Calculated properties

Crystal	Space group	System	expt.	Functional	Theoretical minimum direct band gap [eV]
Sc6AlN7	Immm	+1.6% biaxial strain in the (001) plane	-	MVS	0.981
Ca₃PBr₃	No. 221	on the lattice of Ca3AsBr3	-	HSE06	2.630
AcCsSSe	No. 160	-	-	HSE06	3.708
HfO₂	No. 29	-4.5% uniaxial strain along [001]	unstrained HfO2 (monoclinic, P21/c): smallest direct gap 5.61 eV (powder, 300 K, diffuse reflectance)	HSE06	6.078